| crystal | symmetry | case | functional | remark | theoretical energy band gap [eV] | measured |
|---|---|---|---|---|---|---|
| Ge1 N2 Si1 V4 | P-6m2 | - | DFT-PBEsol | - | 0.00 | - |
| Na3LiO4 | Amm2 | - | DD-r2SCANH | - | 6.85 | - |
| Hf5 Nb1 Rh4 | P4/mmm | - | r2SCAN+SOC | - | 0.00 | - |
| Co1 Ge1 Zr1 | P4/nmm | - | OFR2 | - | 0.00 | - |
| Cu7 In6 | R-3m | (10-11) face, 8.9 Å thick | HSEsol | - | 0.00 | - |
| Hf5 Si4 Ti1 | P4/m | - | DFT-r2SCAN | - | 0.00 | - |
| Ag1 Sc1 Sn1 | P6₃mc | (10-10) face, 11.8 Å thick | DFT-HSE06 | - | 0.00 | - |
| Ag1 Au1 Cs10 O4 Te2 | I4/mmm | - | PBE0 | - | 2.89 | - |
| La2AlSi | Pmc21 | (010) surface, 6.1 Å film | HISS+SOC | - | 0.00 | - |
| Ge2 Mo1 Ru1 | P2₁ | - | LDA (VWN) | - | 0.00 | - |
| Ca1 Cu2 Se4 Si1 | I222 | - | SOGGA | - | 0.00 | - |
| Au1 Ni1 Sb1 Sn1 | - | (11-20)-oriented film, ca. 10 Å thick, in the ordered crystal's own setting, outermost Sn sites occupied by Pb | HSEsol | - | 0.00 | - |
| hcp Y | P63/mmc | - | HSE03 | - | 0.00 | band gap = 0 eV (α, a metal, no gap) |
| Zr2TiTe6 | C2/m | sheet, 1 layer | HSE06+D3(BJ) | - | 0.00 | - |
| Sn1 Ti1 Zr1 | P4/nmm | (100) face, 9.9 Å thick | r2SCAN+SOC | - | 0.00 | - |
| Cd1 S3 Zn2 | Cmc2₁ | - | DFT-PBEsol | - | 1.70 | - |
| S4 Sn1 Te1 | C2/m | - | HSE12 | - | 1.42 | - |
| S1 Sc1 Se1 | C2/m | - | DFT-r2SCAN | - | 0.35 | - |
| Ba1 I1 Pb1 | R-3m | nanosheet, layer count 2 | MVS | - | 0.00 | - |
| Bi1 Ca1 Li1 | Pnma | (100) face, 11.5 Å thick | DFT-HSE06 | - | 0.90 | - |
| PbCd3Se2Te2 | Amm2 | (010) surface, 10.1 Å film | MS-PBEl | - | 1.67 | - |
| Mo4 Rh1 V5 | P4/mmm | (110) face, 8.6 Å thick | HSE12 | - | 0.00 | - |
| At5 Cs2 Li3 | C2/m | - | WC | - | 2.76 | - |
| Y3Rh2NiIn3 | P-62m | (10-10) surface, 19.3 Å film | HISS | - | 0.00 | - |
| Hg3 S5 Zn2 | Cm | - | DFT-PBEsol | - | 0.24 | - |
| As4 In5 P1 | Imm2 | (100) face, 8.6 Å thick | MS0 | - | 1.17 | - |
| Rb2CrCl4 | I4/mmm | (100) surface, 9.9 Å film | r2SCAN+rVV10 | - | 0.00 | - |
| TlBr | Cmcm | sheet, 4 layers | r2SCAN+rVV10 | - | 2.60 | bulk TlBr (Pm-3m): band gap = 2.63 eV (single crystal, luminescence excitation spectra) |
| Ca3Mg3In2Ga | - | (10-10) film, about 14 Å thick (on the ordered crystal's own axes), with Li for the outermost Ca | DFT-HSE06 | - | 0.00 | - |
| Al3 In2 P2 Sb3 | Imm2 | - | rSCAN | - | 1.07 | - |
| Fe2 Ir4 Pt3 | C2/m | - | PBEsol+SOC | not the ground state | 0.00 | - |
| ScTiNi4Ga2 | Amm2 | - | DFT-HSE06 | - | 0.00 | - |